Calculated properties

Formula  Space group  Case  expt.  Functional  Remark  Result
Y2Sr2CP2  P-6m2, No. 187  -  -  AM05  -  near-Fermi-level density of states (DOS, window half-width ≈ 0.4 eV) 0.284 states/eV per atom
CrTiCN  P4/mmm  (110) surface, 4.2 Å film  -  LDA  doubtful  near-Fermi-level density of states (DOS, window half-width ≈ 0.2 eV) 0.856 states/eV per atom
NbMoSn2S5Se3  Cm  -  -  rev-vdW-DF2  doubtful: the average over energy may be far from the value at the Fermi level itself, and can even change the other way  near-Fermi-level density of states (DOS, window half-width ≈ 0.4 eV) 0.424 states/eV per atom
In2GaAl2P5  Cm  (010) surface, 4.0 Å film  -  GGA-PBEsol  doubtful: it includes the strain energy of another functional's geometry  specific surface energy 0.69 J/m²
YSc6InN8  Cmmm  neutral In-on-Sc antisite (site 2 of 3), 32-atom cell  -  HSE  -  calculated width of the largest electronic gap close to EF 1.689 eV; calculated energy separation between the highest filled and lowest empty states 1.689 eV
NbWS2Te2  -  Ta substituting for Nb in a sheet, 25% Ta  -  rSCAN  -  near-Fermi-level density of states (DOS, window half-width ≈ 0.4 eV) 0.546 states/eV per atom
8H-ZnS  P63mc  neutral S vacancy (site 1 of 4), 48-atom cell, S-rich  -  LDA  doubtful: it includes the strain energy of another functional's geometry  ΔEf 4.37 eV
Ca2Si3C  R32, No. 155  Va_Ca⁰ defect (next to 2 C, 6 Ca and 12 Si), cell size N_atoms = 24  -  GGA-PBE  -  average nearest-neighbor outward relaxation at the defect site 0.005 angstrom; greatest distance moved by any host atom 0.231 angstrom
BaCo2As2  I4/mmm  (101) surface, 7.4 Å film  bulk BaCo2As2 (I4/mmm): band gap = 0 eV (a metal, no gap)  r²SCAN  doubtful  calculated bandgap 0.00 eV
SnHfO4  Cmmm, No. 65  (100) face, 10.2-Å-thick slab  -  optB88-vdW  -  electron affinity (EA) 6.68 eV
Ge3N4  P31c, No. 159  Li_i⁰ defect, cell size N_atoms = 28  -  GGA-PBE  -  greatest distance moved by any host atom 0.214 angstrom
orthorhombic InAgS2  -  (100) face, 10.5-Å-thick slab  -  r²SCAN  -  specific surface energy 0.44 J/m²
NiPtSi2  -  film, in (010) orientation,, ca. 12 Å thick, in the ordered crystal's own setting, outermost Pt sites occupied by Ir  -  GGA-PBE  -  near-Fermi-level density of states (DOS, window half-width ≈ 0.2 eV) 0.360 states/eV per atom
Ni4PdMnCo6Fe4  Fmmm, No. 69  -  -  MACE-MPA-0 (machine-learned potential)  -  volume per atom 11.7 Å³/atom
ZrNbN2  P-6m2  (11-20) surface, 9.1 Å film  -  GGA-PBEsol  -  specific surface energy 2.69 J/m²
TiHfGe2  Amm2, No. 38  (010) face, 3.8-Å-thick slab  -  LDA  -  mean distance to the closest neighbouring atom 2.645 angstrom; slab thickness between the outermost nuclei 2.186 angstrom; shortest nearest-neighbor distance 2.601 angstrom
V3Ga3N8  P-6, No. 174  C_N defect (next to 3 V), on 1 of 16 sublattice sites  -  GGA-PBE  doubtful  near-Fermi-level density of states (DOS, window half-width ≈ 0.4 eV) 0.125 states/eV per atom
Al3CuAg  P3m1, No. 156  -  -  GGA-PBEsol  -  K0 101 GPa
L12 Ni3Si  -  H_i⁰ defect, 32-atom cell, Si-rich growth conditions  -  TPSS  doubtful: it includes the strain energy of another functional's geometry  ΔEf -0.12 eV
Cu2AgPt  Pmm2, No. 25  (110) face, 4.4-Å-thick slab  -  r²SCAN  -  work function Φ 5.03 eV
TaSi2  -  film, in (0001) orientation,, around 9 angstroms thick, outermost silicon swapped out for aluminum  -  LDA  -  near-Fermi-level density of states (DOS, window half-width ≈ 0.2 eV) 0.547 states/eV per atom
MgCdSSe  P3m1  -  -  MACE-MPA-0 (machine-learned potential)  -  volume per atom 26.7 Å³/atom
MgZnO2  P3m1  (11-20) surface, 8.2 Å film  -  GGA-PBE  -  E_vac − E_VBM 5.45 eV
IrK4O4  I4/m, No. 87  -  -  MACE-MPA-0+D3(BJ) (machine-learned potential)  -  elastic modulus C44 5.09 GPa
Ba2Sn  Pnma  (010) surface, 8.3 Å film  -  GGA-PBEsol  -  specific surface energy 0.55 J/m²
Al2TiZrSb2  F222, No. 22  -  -  GGA-PBEsol  doubtful: it includes the strain energy of another functional's geometry  formation enthalpy -0.43 eV atom⁻¹
Ru2ThB2  Fddd, No. 70  B_i⁰ defect, relative to the pure elements, supercell of 30 atoms  -  r²SCAN  -  ΔEf 1.57 eV
kalininite (Cr2ZnS4)  -  -  volume = 17.78 Å³/atom (diffraction)  PET-OMat-S (machine-learned potential)  -  volume per atom 18.1 Å³/atom
L12 Fe3Ge  -  (111) face, 4.2-Å-thick slab  -  MACE-MPA-0 (machine-learned potential)  -  specific surface energy 1.51 J/m²
tetragonal WSi2  I4/mmm  -  -  GGA-PBEsol  -  near-Fermi-level density of states (DOS, window half-width ≈ 0.4 eV) 0.126 states/eV per atom
Hf3SnO8  P2, No. 3  -  -  r²SCAN  -  ρ 8.971 g/cm³; mean distance to the closest neighbouring atom 2.030 angstrom; cell parameter a 4.862 angstrom; unit cell dimension b 5.719 angstrom; unit-cell parameter c 5.208 angstrom; conventional unit-cell parameter β 90.42 °
InSe  R3m, No. 160  2D slab, 1 layer thick  -  PET-OMat-S+D3(BJ) (machine-learned potential)  -  cleavage energy 0.32 J/m²